Computed values

[r2SCAN] KTiW3Si8N16 in P63/mmc: volume per atom = 12.1 Å^3/atom
[r²SCAN+U+rVV10] CoHPO3·H2O in Pnma: volume per atom = 9.5 Å^3/atom; vs experiment: CoPH3O4 (Pca21): volume 10.02 Å³/atom (diffraction)